Computed values

formula	space group	case	theory	remark	result	observed
rhombohedral ordered Mg₀.₇₅Zn₀.₂₅O	R3̄m, #166	+1% uniaxial strain along [11-20]	PBEsol	-	calculated band gap Eg 2.99 eV	-
AuHO2	-	sheet	PBEsol+D4	doubtful	ionization potential 6.40 eV	-
monoclinic cadmium indium tin oxide (Cd₃In₂SnO₈)	Cm, #8	-	PBEsol	-	a-axis length 18.39 Å; lattice constant b 3.482 Å; c-axis length 6.282 Å; calculated density 6.763 g/cm³; average nearest-neighbor distance 2.108 Å; conventional-cell β 96.65 degrees	-
tetragonal SmNiFeSn₂ intermetallic	I4̄m2, #119	at 2 GPa	PBEsol	-	average volume per atom 19.8 Å³/atom	-
VW3Ge2Si6	Cm	+1% biaxial strain in the (100) plane	PET-OMat-S (machine-learned potential)	-	average volume per atom 14.2 Å³/atom	-
orthorhombic Zn₂SrBaO₂S₂	Amm2, #38	-2.25% biaxial strain in the (001) plane	PBEsol	doubtful	E_strain 7.998 meV per atom	-
trigonal GeTi₃O₈	P312, #149	-	PBEsol	-	average volume per atom 23.1 Å³/atom	-
hexagonal tungsten nitride (WN)	P6₃/mmc, #194	-	PBE	-	calculated density 15.96 g/cm³; average nearest-neighbor distance 2.180 Å; a-axis length 2.859 Å; c-axis length 11.63 Å; W-site bond length averaged over the 6 nearest neighbours 2.200 Å	WN (hexagonal, P-6m2): density = 15940 kg/m³
tetragonal FeCu intermetallic	P4/mmm, #123	-	EAM (force field)	doubtful: it relaxed to a cell whose proportions differ from the given one's by over 8%	polycrystalline shear modulus in the Voigt-Reuss-Hill approximation 34.26 GPa; Young's modulus E in the Hill approximation 94.12 GPa; elastic stiffness coefficient c11 210.6 GPa; elastic stiffness coefficient c12 54.14 GPa; elastic stiffness coefficient c13 117.9 GPa; elastic stiffness coefficient c33 126.1 GPa	-
orthorhombic YMnCo intermetallic	Imma, #74	+2% biaxial strain in the (001) plane	vdW-DF-C09	-	net magnetization 0.84 μB per atom	-
orthorhombic iron ruthenium nickel boride (Fe₂RuNiB₂)	Fmm2, #42	-	PBE	-	E_f -0.18 eV/atom	-
monoclinic iridium platinum nickel silicide (IrPtNi₆Si₈)	Pm, #6	+2.4% biaxial strain in the (001) plane	r²SCAN	-	calculated band gap Eg 0.00 eV	-
tetragonal vanadium oxide (VO₂)	I4/mmm, #139	-	HSE06	-	net magnetization 0.33 μB per atom	-
trigonal Nb₈CN₇	P3̄m1, #164	+1.5% shear strain between [1-100] and [0001]	WC	-	near-Fermi-level density of states (DOS, window half-width ≈ 0.4 eV) 0.274 states/eV per atom	-
Li2CuP	Fm-3m	-	r²SCAN	-	near-Fermi-level density of states (DOS, window half-width ≈ 0.2 eV) 0.257 states/eV per atom; average Fermi velocity 5.068 10⁵ m/s	-
La3AgSiS7	P63	-	PBEsol	-	average volume per atom 22.1 Å³/atom	volume = 22.67 Å³/atom (293 K, diffraction)
InGa3Te2Se2	P3m1	-	PBE+D3(BJ)	-	calculated band gap Eg 0.29 eV	-
rhombohedral Li₃K₃PAs	R3m, #160	-	PBEsol	-	effective mass of electrons 0.20 mₑ	-
YScGaN3	P3m1	-1% biaxial strain in the (0001) plane	PBE	without LO-TO splitting	ω_max(Γ) 609 1/cm	-
cubic CaZrO3	Pm-3m	-	PBEsol	-	average volume per atom 13.7 Å³/atom	volume = 12.99 Å³/atom (diffraction)
rhombohedral ordered Sc₀.₆In₀.₄N	R3̄m, #166	-	MACE-MPA-0+D3(BJ) (machine-learned potential)	without LO-TO splitting	ω_max(Γ) 570 1/cm	-
orthorhombic GeS	Pnma, #62	-	PET-OMAD-S (machine-learned potential)	doubtful: it includes the strain energy of another functional's geometry	E_f -0.28 eV/atom	formation enthalpy = -69 kJ/mol, or -0.358 eV/atom (298 K)
monoclinic hafnium ruthenium molybdenum oxide (HfRu₂MoO₈)	P2/m, #10	-	SevenNet-l3i5 (machine-learned potential)	-	average volume per atom 11.7 Å³/atom	-
tetragonal barium titanium oxide (BaTi₃O₆)	P4/mmm, #123	at 3 GPa	PBE	-	a-axis length 3.945 Å; c-axis length 7.677 Å; calculated density 5.239 g/cm³; average nearest-neighbor distance 2.077 Å; distance from barium to the closest atom in its first coordination shell 2.790 Å; longest Ba–neighbour distance in the first coordination sphere 2.908 Å	-
tetragonal zinc antimonide (Zn₂Sb)	P4/nmm, #129	-	PBEsol	-	near-Fermi-level density of states (DOS, window half-width ≈ 0.2 eV) 0.358 states/eV per atom	-
monoclinic ordered Mo₀.₂₅W₀.₇₅Te₂	Pm, #6	-1.2% uniaxial strain along [100]	optB88-vdW	-	near-Fermi-level density of states (DOS, window half-width ≈ 0.4 eV) 0.289 states/eV per atom	-
Ga6AlN7	C2/m	+1% biaxial strain in the (100) plane, other dimensions held	r²SCAN	-	calculated lowest direct band-gap energy E_dir 1.659 eV	-
monoclinic ordered Hf₀.₄Ti₀.₆N	C2/m, #12	-2.4% biaxial strain in the (001) plane, other dimensions held	PBEsol	-	average nearest-neighbor distance 2.096 Å; distance from titanium to the closest atom in its first coordination shell 2.067 Å; longest Ti–neighbour distance in the first coordination sphere 2.158 Å	-
TaP	P-62m	-	PBE	-	near-Fermi-level density of states (DOS, window half-width ≈ 0.2 eV) 0.354 states/eV per atom; polycrystalline shear modulus in the Voigt-Reuss-Hill approximation 55.95 GPa; Young's modulus E in the Hill approximation 150.3 GPa; elastic stiffness coefficient c11 205.8 GPa; elastic stiffness coefficient c12 139.7 GPa; elastic stiffness coefficient c13 116.8 GPa	-
tetragonal ordered AlAs₀.₅Sb₀.₅	P4̄m2, #115	+1% biaxial strain in the (001) plane	PBEsol	-	a-axis length 4.227 Å; c-axis length 5.859 Å; calculated density 3.976 g/cm³; average nearest-neighbor distance 2.542 Å; distance from antimony to the closest atom in its first coordination shell 2.635 Å; longest Sb–neighbour distance in the first coordination sphere 2.635 Å	-
trigonal molybdenum carbide (MoC)	P3m1, #156	+1.5% biaxial strain in the (0001) plane	PET-OMat-S (machine-learned potential)	-	average volume per atom 12.1 Å³/atom	-
pyrite FeS₂	Pa3̄, #205	-	PBE	-	average volume per atom 13.1 Å³/atom	volume = 13.24 Å³/atom (diffraction)